[CHGNet 0.3.0 (machine-learned potential)] tetragonal KScSn₂O₆ [P4/mmm, No. 123]: volume = 13.2 Å³/atom
[revPBE+D3] trigonal Se: volume = 27.1 Å³/atom; vs measured: volume 27.26 Å³/atom (diffraction)
[LDA] hexagonal ZrSi [P6₃/mmc, No. 194], -1.6% (0001) biaxial strain: volume = 19.3 Å³/atom; vs measured: unstrained ZrSi (Cmcm): volume 17.49 Å³/atom (diffraction)
[r2SCAN+D3(BJ)] trigonal NbW₂MoS₈ [P3m1, No. 156], -0.5% (0001) biaxial strain: volume = 18.1 Å³/atom
[EAM (force field)] tetragonal TaW [I4₁/amd, No. 141]: volume = 16.8 Å³/atom
[MACE-MPA-0 (machine-learned potential)] rhombohedral LiPO₂ [R3̄m, No. 166]: volume = 9.7 Å³/atom
[PBEsol] Ag2Cu2Al3 [I4mm], +0.5% biaxial strain in the (001) plane: volume = 14.5 Å³/atom
[r2SCAN] orthorhombic GeSi₂ [Imm2, No. 44], pressurized to 1 GPa: volume = 20.7 Å³/atom
[PBE] AuBi4 [P4/nbm]: volume = 30.1 Å³/atom
[PBE] bcc Fe: volume = 11.5 Å³/atom; vs measured: volume 11.84 Å³/atom (diffraction)
[MEAM (force field)] orthorhombic MnFeNi₂ [Pmmm, No. 47]: volume = 11.6 Å³/atom
[PET-MAD-S 1.6 (machine-learned potential)] trigonal TaNbCN [P3m1, No. 156], -0.75% uniaxial deformation along [0001]: volume = 13.6 Å³/atom
[PBE+D3(BJ)] TiVI6 [P-31m], -0.5% uniaxial strain along [0001]: volume = 33.9 Å³/atom
[PBEsol] α-CsSnI₃, +1.2% uniaxial deformation along [111]: volume = 46.8 Å³/atom; vs measured: unstrained CsSnI3 (Pnma): volume 43.59 Å³/atom (300 K, diffraction)
[bond-order (force field)] hexagonal ZnTe [P6₃mc, No. 186]: volume = 27.4 Å³/atom; vs measured: volume 27.59 Å³/atom (diffraction)
[PBEsol] CdO [Fm-3m], +0.8% uniaxial strain along [110]: volume = 13.2 Å³/atom; vs measured: unstrained CdO (Fm-3m): volume 12.95 Å³/atom (diffraction)
[SevenNet-l3i5 (machine-learned potential)] rhombohedral Ru₂CoNiSi₈ [R3m, No. 160]: volume = 13.9 Å³/atom
[MACE-MPA-0 (machine-learned potential)] hexagonal In₂GaAlSe₆ [P6̄m2, No. 187]: volume = 25.2 Å³/atom
[PBEsol] Au4N3Cl3 [C2], +2% uniaxial strain along [010]: volume = 18.8 Å³/atom
[MACE-MPA-0 (machine-learned potential)] tetragonal Pb₂TiSnO₆ [P4mm, No. 99], -2.4% uniaxial deformation along [001]: volume = 13.7 Å³/atom
[BKS (force field)] alpha-cristobalite SiO₂ [P4₁2₁2, No. 92], +3.6% (001) biaxial strain: volume = 14.3 Å³/atom; vs measured: unstrained SiO2 (P41212): volume 14.35 Å³/atom (diffraction)
[SevenNet-l3i5+D3(BJ) (machine-learned potential)] monoclinic In₂GeSiO₇ [Cm, No. 8], -0.75% uniaxial deformation along [100]: volume = 12.6 Å³/atom
[PET-OMAD-S (machine-learned potential)] orthorhombic TiO₂ [Pnma, No. 62], -1% (010) biaxial strain: volume = 16.3 Å³/atom; vs measured: unstrained TiO2 (P42/mnm): volume 10.38 Å³/atom (diffraction)
[r2SCAN] orthorhombic MgCd₂ZnTe₄ [Pmmm, No. 47], pressurized to 3 GPa: volume = 25.4 Å³/atom